Calculated properties

cubic BaTiO3 [Pm-3m], +2% uniaxial strain along [001]; GGA-PBEsol; V/N: 13 Å3/atom; vs experiment: unstrained BaTiO3 (Pm-3m): volume 12.89 Å³/atom (diffraction)
tetragonal I$_{2}$K$_{2}$Na$_{2}$O [I4/mmm, #139], at 1 gigapascals; SevenNet-l3i5+D3(BJ) (machine-learned potential); V/N: 29 Å3/atom
cubic perovskite strontium stannate, at 5 gigapascals; LDA; V/N: 13 Å3/atom; vs experiment: SrSnO3 (Pnma) at ambient pressure: volume 13.07 Å³/atom (diffraction)
rhombohedral CNTi$_{2}$ [R$\bar{3}$m, #166], at 7.5 gigapascals; r2SCAN+rVV10; V/N: 10 Å3/atom
trigonal MoSeTe$_{3}$W [P3m1, #156], +1% biaxial strain parallel to (0001); rev-vdW-DF2; V/N: 24 Å3/atom
hexagonal magnesium sulfide [P6$_{3}$mc, #186], -2.4% biaxial strain parallel to (0001); PBE+D3; V/N: 22 Å3/atom; vs experiment: unstrained MgS (Fm-3m): volume 17.61 Å³/atom (diffraction)
orthorhombic MoNb$_{3}$O$_{8}$ [Cmmm, #65]; SevenNet-0 (machine-learned potential); V/N: 12 Å3/atom
rock-salt AgCl [Fm-3m]; GGA-PBEsol; V/N: 20 Å3/atom; vs experiment: volume 21.33 Å³/atom (diffraction)
hexagonal CdGeIn$_{2}$O$_{6}$ [P$\bar{6}$m2, #187]; r²SCAN; V/N: 13 Å3/atom
rhombohedral Cd$_{5}$S$_{2}$SeTe$_{2}$ [R3m, #160], uniaxial [0001] strain of -1.5%; PET-MAD-S 1.6 (machine-learned potential); V/N: 30 Å3/atom
tetragonal lead [I4$_{1}$/amd, #141]; GGA-PBE; V/N: 34 Å3/atom; vs experiment: Pb (Fm-3m): volume 30.33 Å³/atom (diffraction)
ZrTiO4 [P-4m2], at 8 GPa; SevenNet-0 (machine-learned potential); V/N: 10 Å3/atom
trigonal N$_{2}$TaV [P3m1, #156], uniaxial [0001] strain of -2%; GGA-PBEsol; V/N: 11 Å3/atom
orthorhombic AuIn$_{4}$ [Ccce, #68], -2% biaxial strain parallel to (010); GGA-PBEsol; V/N: 24 Å3/atom
tetragonal potassium hexafluoroantimonate [P4$_{2}$/mcm, #132], at 5 gigapascals; GGA-PBEsol; V/N: 15 Å3/atom
monoclinic GeO$_{8}$Si$_{2}$W [C2/m, #12]; GGA-PBE; V/N: 10 Å3/atom
trigonal Cd$_{3}$PSb [P3m1, #156], at 2 gigapascals; GGA-PBEsol; V/N: 23 Å3/atom
rhombohedral MgPbSe$_{2}$ [R$\bar{3}$m, #166], at 1 gigapascals; GGA-PBEsol; V/N: 24 Å3/atom
orthorhombic CaNb$_{2}$O$_{6}$Ta [Amm2, #38]; MACE-MPA-0 (machine-learned potential); V/N: 13 Å3/atom
Cs2PdF6 [Fm-3m], +2% uniaxial strain along [111]; PET-OMAD-S (machine-learned potential); V/N: 20 Å3/atom; vs experiment: unstrained Cs2PdF6 (Fm-3m): volume 20.25 Å³/atom (diffraction)
monoclinic Hf$_{5}$N$_{6}$Zr [P2/m, #10]; GGA-PBE; V/N: 12 Å3/atom
rutile germania [P4$_{2}$/mnm, #136]; LDA; V/N: 9 Å3/atom; vs experiment: volume 9.26 Å³/atom (diffraction)
trigonal Si$_{7}$Sn$_{5}$ [P3m1, #156], -1.6% biaxial strain parallel to (10$\bar{1}$0); PET-OMAD-S (machine-learned potential); V/N: 25 Å3/atom
tetragonal O$_{5}$SbTa [I4mm, #107], at 10 gigapascals; PET-MAD-S 1.6 (machine-learned potential); V/N: 17 Å3/atom